DFT results

BeO in I4₁md, #109 by DFT-r2SCAN => high-frequency dielectric constant ε∞ (r2SCAN) 2.82; vs lab value: BeO (wurtzite, P63mc): electronic permittivity = 2.95
CaPbO3 in R3c by DFT-r2SCAN => high-frequency dielectric constant ε∞ (r2SCAN) 5.49
pyrochlore Ca₂Sb₂O₇ by DFT-r2SCAN => high-frequency dielectric constant ε∞ (r2SCAN) 3.94
BaO in P4₂/mmc, #131 by DFT-r2SCAN => high-frequency dielectric constant ε∞ (r2SCAN) 3.71; vs lab value: BaO (Fm-3m): electronic permittivity = 3.83